With r²SCAN0, we obtain for 2H-SnS₂ (space group P3̄m1, #164) ((0001)-plane biaxial strain: -1%) a calculated minimum vertical band gap of 3.629 eV. Experimentally, unstrained SnS2 (P-3m1) has a smallest direct gap of 2.88 eV (optical measurement).